We ran hybrid DFT (HSE06) on zinc-blende BePo and found that its calculated direct band gap is 2.53 eV. When chalcopyrite AgAlSe₂ is calculated with HSE06+D3, the calculated direct band gap is 2.44 eV, the calculated electronic band gap E_g with SOC included is 2.40 eV, the crystallographic density D_x is 5.14 g/cm^3 and the energy relative to competing phases is -33 meV per atom. Experiment gives AgAlSe2 (I-42d) a band gap of 2.55 eV (chalcopyrite), a band gap of 2.55 eV and a density of 5.07 g/cm³ (chalcopyrite, X-ray).